[HSE06+D3] PbSiF6 (R-3m): theoretical energy band gap = 7.70 eV
[DFT-HSE06] BaGe₂Cl₆ (#12): theoretical energy band gap = 3.45 eV
[r2SCAN+rVV10] UNbO₅F (#2): theoretical energy band gap = 2.21 eV
[DFT-r2SCAN] NaLiMoO₄ (sodium lithium molybdenum oxide) (#62): theoretical energy band gap = 4.85 eV
[r2SCAN+rVV10] HgAs₂O₃ (#191): theoretical energy band gap = 1.45 eV
[DFT-r2SCAN] Sr₂AlH₄I₃ (#4): theoretical energy band gap = 4.21 eV
[DD-r2SCANH with spin-orbit coupling] scheelite-type cesium pertechnetate: theoretical energy band gap = 7.19 eV
[DFT-HSE06] BeCN₂ (#57): theoretical energy band gap = 2.56 eV
[DD-RSH-CAM with spin-orbit coupling] ZnBeS₂ (zinc beryllium sulfide) (#122): theoretical energy band gap = 4.71 eV
[DFT-r2SCAN] Ir-Zn compound Ir₃Zn (#44): theoretical energy band gap = 0.00 eV
[an optimally tuned hybrid with spin-orbit coupling] CsGaS₂-mC16: theoretical energy band gap = 5.42 eV
[rev-vdW-DF2] PdAu₂TiO₆ (palladium gold titanium oxide) (#12): theoretical energy band gap = 1.09 eV
[DFT-r2SCAN] Y-Sc-Au compound YScAu (#62): theoretical energy band gap = 0.00 eV
[DFT-HSE06] spinel CdSc₂S₄: theoretical energy band gap = 1.97 eV [experiment: band gap 2.3 eV (spinel)]
[DFT-HSE06] CsLaS₂ (cesium lanthanum sulfide) (#166): theoretical energy band gap = 3.32 eV
[DFT-r2SCAN] Ca₂GeSiN₄ (#82): theoretical energy band gap = 4.31 eV
[DFT-HSE06] strontium tetraborate (#31): theoretical energy band gap = 9.22 eV [experiment: optical gap 10.33 eV (orthorhombic Pmn21, optical absorption edge)]
[DFT-HSE06] Ba2Bi2O5 (P21/c): theoretical energy band gap = 2.82 eV
[DFT-r2SCAN] rhombohedral yttrium oxyfluoride (#166): theoretical energy band gap = 5.49 eV [experiment: band gap 7.2 eV (powder)]
[DFT-r2SCAN] Ti2Ge2SbSe (P4/nmm): theoretical energy band gap = 0.00 eV
[DFT-r2SCAN] K₂Cu₉S₇ (potassium copper sulfide) (#44): theoretical energy band gap = 0.00 eV
[r2SCAN+rVV10] BaAuH (barium gold hydride) (#194): theoretical energy band gap = 0.00 eV
[DFT-HSE06] Li2SnF6 (P42/mnm): theoretical energy band gap = 7.72 eV
[DFT-HSE06] La₂NCl₃ (#72): theoretical energy band gap = 4.47 eV